First-principles data

At the DFT-PBEsol level, MgPbSeTe (space group Pmm2) shows a mean atomic volume of 29.2 Å3/atom. At the DFT-HSE06 level, AlB4NP4 (space group R3m) (P = 5 GPa) shows a mean atomic volume of 11.5 Å3/atom. According to DFT-r2SCAN, CdHfKS4Tl (space group I222) has a mean atomic volume of 25.8 Å3/atom. At the DFT-HSE06 level, SrCaNI (space group P63mc) shows a mean atomic volume of 24.8 Å3/atom. At the DFT-PBEsol level, ordered Hf0.25Zr0.25Ti0.5N (space group R3m) shows a mean atomic volume of 10.5 Å3/atom. At the DFT-HSE06 level, Ta4SnC2As (space group P-6m2) (+0.8% biaxial strain in the (0001) plane) shows a mean atomic volume of 15.0 Å3/atom. According to PBEsol+D3(BJ)-ATM, potassium cyanide (space group Cc) (P = 0.5 GPa) has a mean atomic volume of 20.9 Å3/atom. According to DFT-r2SCAN, B1 cadmium monoxide (+2.25% uniaxial strain parallel to [001]) has a mean atomic volume of 13.3 Å3/atom. Experimentally, unstrained CdO (Fm-3m) has a volume of 12.94 Å³/atom (diffraction). At the DFT-r2SCAN level, ordered Mg0.5Zn0.25Hg0.25S0.25Se0.75 (space group Pm) (P = 1 GPa) shows a mean atomic volume of 24.8 Å3/atom. According to PET-OMat-S (machine-learned potential), ordered CaCd0.5Zn0.5Se2 (space group I-42m) has a mean atomic volume of 31.0 Å3/atom. At the DFT-r2SCAN level, Ni5Rh3 (space group I-4m2) (remark: doubtful) shows a mean atomic volume of 12.0 Å3/atom. According to DFT-r2SCAN, ordered Mg0.4Zn0.6S0.2Se0.8 (space group R3m) ((10-10) in-plane biaxial strain of +1.5%) has a mean atomic volume of 23.8 Å3/atom. According to MACE-MPA-0 (machine-learned potential), titanium orthosilicate (space group I4_1/a) has a mean atomic volume of 9.1 Å3/atom. At the DFT-r2SCAN level, Fe3GaIn2 (space group P4/mmm) (remark: doubtful: it relaxed to a cell whose proportions differ from the given one's by over 8%) shows a mean atomic volume of 15.4 Å3/atom. According to HISS, BaFe2Si (space group P6_3/mmc) (remark: doubtful: the cell isn't fully relaxed) has a mean atomic volume of 22.9 Å3/atom. At the DFT-HSE06 level, HgPbY (space group P6_3mc) shows a mean atomic volume of 26.5 Å3/atom.